Calculated properties

Within DFT-PBEsol, GeHf<sub>5</sub>N<sub>8</sub> (F-43m) (remark: doubtful) is found to have an ε<sub>s</sub> of 61.0.
CaF2 (Fm-3m) (+1% uniaxial strain along [001]) was studied in DFT-PBEsol, where its ε<sub>s</sub> equals 8.0. As measured, unstrained CaF2 (fluorite, Fm-3m) has a static permittivity of 6.8.
Ba<sub>3</sub>SrTe<sub>4</sub> (Pm-3m) (-1% strain applied along the [110] axis) was studied in DFT-PBEsol, where its ε<sub>s</sub> equals 13.1.
MgZnTe2 (P3m1) (+4.5% biaxial strain in the (11-20) plane, other dimensions held) was studied in DFT-PBEsol (remark: doubtful), where its ε<sub>s</sub> equals 11.1.
Within DFT-PBE, Ruddlesden-Popper Sr<sub>2</sub>TiO<sub>4</sub> (I4/mmm) ((110) in-plane biaxial strain of +1%) is found to have an ε<sub>s</sub> of 143.7. Measurements on unstrained Sr2TiO4 (I4/mmm) find a static permittivity of 42 (polycrystal, microwave dielectric measurement).
2H-SiC ((0001) in-plane biaxial strain of +1%) was studied in DFT-PBE, where its ε<sub>s</sub> equals 10.7. Experimentally, unstrained SiC (4H, P63mc) has a static permittivity of 10 (300 K).
YBiO<sub>4</sub> (I4<sub>1</sub>/amd) was studied in DFT-PBE (remark: doubtful), where its ε<sub>s</sub> equals 17.5.
MgZnO2 (R-3m) (-2% biaxial strain in the (0001) plane) was studied in DFT-PBE, where its ε<sub>s</sub> equals 16.0.
Within DFT-PBEsol, HfZrO<sub>4</sub> (Pmmn) ((001) in-plane biaxial strain of -2%) is found to have an ε<sub>s</sub> of 36.9. Measurements on Hf0.5Zr0.5O2 (alloy) find a static permittivity of 61 (10 nm film, 1 kHz, zero bias, oxygen-deficient (0.1 s ozone dose), mixed orthorhombic/tetragonal, small-signal capacitance).
Within DFT-PBEsol, alpha-MgH<sub>2</sub> (P4<sub>2</sub>/mnm) is found to have an ε<sub>s</sub> of 10.6.
AlGa<sub>2</sub>N<sub>3</sub> (Cmc2<sub>1</sub>) (+3.6% strain applied along the [010] axis) was studied in DFT-PBEsol, where its ε<sub>s</sub> equals 10.1.
calcite-type MgCO<sub>3</sub> ((0001) in-plane biaxial strain of +2%) was studied in DFT-PBE, where its ε<sub>s</sub> equals 7.6. When unstrained MgCO3 (R-3c) is measured, the static permittivity is 8.1 (291 K, at 0.2 MHz).